Q: What does r²SCAN give for hexagonal MnTe (space group P6$_{3}$/mmc, #194) ((0001) in-plane biaxial strain of -1%)?
A: The highest spin moment of any atom is 4.086 μ_B.
In the lab, MnTe (P63/mmc) shows an ordered moment of 4.62 μB (for Mn, at 2 K, by neutron diffraction, on a single crystal).

Task: estimate the r²SCAN result for orthorhombic RbMnAlF$_{6}$ (space group Imma, #74).
Answer: highest spin moment of any atom 4.630 μ_B

Task: estimate the PBE+U result for Ca2CrOF6 (space group Cc).
Answer: highest spin moment of any atom 2.270 μ_B

Task: estimate the TPSS result for LiNbO3-type TiFeO$_{3}$.
Answer: highest spin moment of any atom 3.444 μ_B
As measured, TiFeO3 (R-3) has an ordered moment of 4 μB (for Fe, approximate, neutron diffraction).

Task: estimate the PBE result for hexagonal YVCo$_{3}$Si (space group P6/mmm, #191).
Answer: highest spin moment of any atom 0.000 μ_B

Q: What does rev-vdW-DF2 give for trigonal WRe$_{3}$Se$_{2}$Te$_{6}$ (space group P3m1, #156) (remark: doubtful)?
A: The highest spin moment of any atom is 0.291 μ_B.

Q: What does PBE give for Pr₂TiAlO₆ (space group #148)?
A: The highest spin moment of any atom is 2.126 μ_B.

Task: estimate the r²SCAN result for tetragonal SrLa$_{2}$Cr$_{2}$O$_{7}$ (space group I4/mmm, #139).
Answer: highest spin moment of any atom 2.750 μ_B

Q: What does r2SCAN+rVV10 give for yavapaiite-type BaMoP$_{2}$O$_{8}$ (remark: doubtful: differences from other cells or methods may come from unequal k-meshes, smearings or other settings)?
A: The highest spin moment of any atom is 1.770 μ_B.
In experiments on it, the ordered moment is 1.42 μB (for Mo, with a calculated covalent form factor, at 1.5 K, by neutron diffraction, on a powder).

Q: What does PBE+U give for NaMn3O2F6 (space group P21/c)?
A: The highest spin moment of any atom is 4.040 μ_B.

Task: estimate the PBE+U result for TlCdVO4 (space group Cmcm).
Answer: highest spin moment of any atom 0.000 μ_B

Q: What does r²SCAN give for cubic Ba$_{4}$WMn$_{3}$O$_{12}$ (space group Im-3m, #229)?
A: The highest spin moment of any atom is 3.570 μ_B.